Calculated properties

In2Al3P3As2 (space group No. 8), (010) surface plane, 6.1 Å thick by hybrid DFT (HSE06) => calculated E_g^dir 1.362 eV
SrLa2SnO6 (space group No. 14) by DFT (LDA) => calculated E_g^dir 1.885 eV
CdSn2S3 (space group No. 44) by hybrid DFT (HSE06) (remark: doubtful) => calculated E_g^dir 1.219 eV
Ga3As2Sb (space group No. 36), (110) surface plane, 12.1 Å thick by SCAN+rVV10 => calculated E_g^dir 1.057 eV
palladium tetrafluoride (space group No. 43) by DFT (LDA) => calculated E_g^dir 0.830 eV
Y6NiBr10 (space group No. 2), (010) surface plane, 8.1 Å thick by DFT (PBEsol) => calculated E_g^dir 0.485 eV
potassium fluorogermanate (space group No. 225), (110) surface plane, 11.6 Å thick by GAM => calculated E_g^dir 6.308 eV
RbNaPb2As2 (space group No. 156), (11-20) surface plane, 4.3 Å thick by hybrid DFT (HSE06) => calculated E_g^dir 1.411 eV
Sn2PtSe6 (space group No. 148) by rev-vdW-DF2 (remark: doubtful: two programs disagree under rev-vdW-DF2) => calculated E_g^dir 1.014 eV
strontium disulfide (space group No. 15), (010) surface plane, 4.5 Å thick by hybrid DFT (HSE06) => calculated E_g^dir 2.725 eV
CaLa2ZrO6 (space group No. 148), (10-10) surface plane, 5.2 Å thick by DFT (PBEsol) => calculated E_g^dir 2.963 eV
orthorhombic KCNS by DFT (PBEsol) => calculated E_g^dir 4.003 eV
caesium borohydride (space group No. 216), (110) surface plane, 12.8 Å thick by hybrid DFT (HSE06) => calculated E_g^dir 6.191 eV
In2SnTeO8 (space group No. 65), (010) surface plane, 3.5 Å thick by HSE12s+SOC => calculated E_g^dir 2.710 eV
ScSbSeTe2 (space group No. 12), isolated sheet, 1-layer slab by HSE06+D3 => calculated E_g^dir 1.669 eV
cadmium sulphide (space group No. 136) by DFT (r2SCAN) => calculated E_g^dir 1.721 eV; vs experiment: CdS (P63mc): band gap 2.5 eV
K2CdSbH (space group No. 11), (010) surface plane, 9.6 Å thick by hybrid DFT (HSE06) => calculated E_g^dir 1.969 eV
Mg2Cd3Se2Te3 (space group No. 8) by hybrid DFT (HSE06) => calculated E_g^dir 1.929 eV
YbZn2As2 (space group No. 164), (11-20) surface plane, 4.1 Å thick by hybrid DFT (HSE06) => calculated E_g^dir 1.841 eV
HfSnPtSe6 (space group R3) by HISS => calculated E_g^dir 2.153 eV, hole eff. mass (directional harmonic avg.) 0.519 m₀
cadmium orthosilicate (space group No. 70) by GW (G₀W₀@r²SCAN) => calculated E_g^dir 3.425 eV
InAl3Sb4 (space group No. 8), (010) surface plane, 6.6 Å thick by hybrid DFT (HSE06) => calculated E_g^dir 0.765 eV
Li3LaAs2, (10-10) film, about 11 Å thick, with Ag for the outermost Li by HSEsol => calculated E_g^dir 0.723 eV
SnPtO4 (space group No. 109) by SCAN+rVV10 => calculated E_g^dir 1.388 eV
Sc2CS (space group No. 194), (11-20) surface plane, 6.8 Å thick by DFT (r2SCAN) => calculated E_g^dir 1.281 eV
Mg3Zn3S5Se (space group No. 8), (010) surface plane, 5.9 Å thick by DFT (r2SCAN) => calculated E_g^dir 3.177 eV
SnGe (space group No. 4) by PBEsol+D3(BJ) (remark: doubtful: the gap is so narrow that the bands may be crossed or inverted) => calculated E_g^dir 0.138 eV
Li2BaSiTe4 (space group No. 121), (100) surface plane, 7.5 Å thick by SOGGA => calculated E_g^dir 1.701 eV
AsSe2 (space group No. 12), isolated sheet, 3-layer slab by HSE12s => calculated E_g^dir 1.833 eV
OsGa2 (space group Fddd) by DFT (PBEsol) => calculated E_g^dir 0.929 eV
SnZnSeTe (space group No. 186) by optB86b-vdW+U => calculated E_g^dir 0.612 eV
BTO (space group No. 15), (110) surface plane, 15.1 Å thick by DFT (LDA) => calculated E_g^dir 3.412 eV; vs experiment: bulk BaTiO3 (tetragonal, P4mm): smallest direct gap 3.05 eV (single crystal, 298 K, from k^2 extrapolation, optical absorption edge)